Computed values

We ran SevenNet-l3i5 (machine-learned potential) on TaScSr$_2$O$_6$ (Amm2, No. 38) and found that its bulk modulus K is 131 GPa.
When Si-I is calculated with GGA-PBEsol, the Poisson's ratio (Hill) is 0.233, the calculated Vickers hardness (empirical relation) is 9.197 GPa, the polycrystalline longitudinal elastic wave velocity v$_l$ is 8.677 km s⁻¹, the polycrystalline transverse sound velocity is 5.120 km s⁻¹ and the Debye temperature Θ$_D$ from the average sound velocity is 621.5 K. Experimentally, it has a Poisson's ratio of 0.23 (polycrystal), a Knoop hardness of 1100 kgf/mm², or 10.79 GPa (298 K), a longitudinal speed of sound of 8433 m/s (diamond structure), a transverse speed of sound of 5.39 km/s (single crystal) and a Debye temperature of 645 K (compiled low-temperature limit).
We ran r²SCAN+D3(BJ) on MoWS$_2$Se$_2$ (P3m1, No. 156) ((0001) plane strained biaxially by -4.5%, remaining dimensions unchanged) and found that its strain-induced change in total energy is 71.96 meV/atom and its mean in-plane stress σ$_∥$ (positive = tensile) is -14.72 GPa.
When rock-salt NaBr ((001) plane strained biaxially by +4.5%, remaining dimensions unchanged) is calculated with HSE, the computed E$_g$ (direct) is 5.160 eV. In experiments on unstrained NaBr (Fm-3m), the band gap is 7.1 eV.
We ran MACE-MPA-0+D3(BJ) (machine-learned potential) on In$_2$GaLaO$_6$ (R3, No. 146) and found that its bulk modulus K is 136 GPa.
We ran HSE06@PBE on GeZn$_5$O$_6$ (P3m1, No. 156) and found that its computed energy gap is 1.27 eV.
We ran PBE0@PBE on Zn$_2$Cs$_2$Cl$_3$Br$_3$ (P$\bar{6}$m2, No. 187) ((10$\bar{1}$0) plane strained biaxially by +2.4%, remaining dimensions unchanged) and found that its computed energy gap is 5.39 eV.
When ZrOHCl (Pmm2, No. 25) is calculated with CHGNet 0.3.0 (machine-learned potential) (remark: doubtful: it relaxed to a cell whose proportions differ from the given one's by over 8%), the volume per atom is 14.0 Å³ per atom.
We ran GGA-PBEsol on Ga$_2$InN$_2$Sb (Imm2, No. 44) (remark: without LO-TO splitting) and found that its ω$_{max}$(Γ) is 635 1/cm.
We ran GGA-PBE on K$_2$SbNbO$_6$ (Fm$\bar{3}$m, No. 225) and found that its computed energy gap is 2.00 eV.
When CaB6 (Pm-3m) is calculated with r²SCAN, the volume per atom is 10.1 Å³ per atom. When it is measured, the volume is 10.21 Å³/atom (diffraction).
We ran GGA-PBEsol on fcc Cu and found that its electronic density of states at the Fermi level N(E$_F$) is 0.299 states/eV per atom and its average Fermi velocity is 10.89 10⁵ m/s.